DFT results

formula & space group & case & theory & remark & result & experiment \\
\hline
2H-AlN & - & - & PBEsol & - & modulus of rigidity (G) 119 GPa; Young modulus 298 GPa & shear modulus = 130 GPa (polycrystal, ultrasonic), Young's modulus = 345 GPa (hexagonal) \\
M-type LuTaO4 & C2/c & - & HSE06 & - & theoretical minimum direct band gap 5.90 eV; theoretical E$_g$ (with SOC) 5.74 eV & - \\
lutetium titanium oxide Lu$_2$TiO$_5$ & Ama2, no. 40 & (110) facet & r²SCAN & - & surface formation energy 1.07 J/m² & - \\
titanium tantalum carbide Ti$_5$TaC$_3$ & C2/m, no. 12 & - & r²SCAN & - & crystal elongation from the Wulff construction 1.13; flatness of the Wulff construction 1.04; area-averaged γ of the equilibrium crystal shape (ECS) 2.66 J/m²; nanoparticle formation energy (size 5 nm) -0.447 eV per atom; sphericity of the Wulff shape 0.95 & - \\
PtICl(010) & P$\bar{1}$, no. 2 & - & r²SCAN+rVV10 & - & surface formation energy 0.15 J/m² & - \\
Sm2Cd3Sn3 & Pmmm & - & r²SCAN+rVV10 & - & incompressibility 66 GPa & - \\
SrCaPb & Pnma & - & r²SCAN & - & separation ΔE between the top valence band and the next lower band at the hole band edge 0.43 eV & - \\
yttrium germanide Y$_3$Ge$_2$ & P4/mbm, no. 127 & (111) facet & r²SCAN & - & surface formation energy 1.18 J/m² & - \\
Na$_2$Au$_3$Bi$_5$ intermetallic & Ibam, no. 72 & - & HSE06 with spin-orbit coupling & - & E$_g$(HSE06) − E$_g$(HSE06+SOC) 0.00 eV & - \\
Ti$_2$P$_5$O$_{16}$ & P2/c, no. 13 & - & r²SCAN & - & volume per atom 14.4 Å³/atom & - \\
BaMg$_3$Ga intermetallic & I4mm, no. 107 & - & r²SCAN & - & volume per atom 28.7 Å³/atom & - \\
Sc4TaN5 & I4/m & - & HSE06 & - & theoretical band gap 0.00 eV & - \\
InGaSeS & P-3m1 & - & r²SCAN+rVV10 & - & donor level depth E$_C$ − E$_D$ (hydrogenic model) 29.5 meV; a$_B$* of a hydrogen-like donor 28.3 Å; static relative permittivity ε$_r$ screening a point charge 8.6 & - \\
lithium mercury aluminum selenide LiHg$_2$AlSe$_4$ & I$\bar{4}$, no. 82 & - & r²SCAN+rVV10 & - & modulus of rigidity (G) 16 GPa; Young modulus 44 GPa & - \\
barium copper sulfide Ba$_2$Cu$_2$S$_3$ & C2/m, no. 12 & (001) facet & r²SCAN & - & surface formation energy 0.37 J/m² & - \\
CuAu-I ordered GaInAs$_2$(112) & - & - & RPBE & relaxed again to a volume 9% larger than its try's & adsorption energy of atomic hydrogen at the GGA-RPBE level 0.65 eV & - \\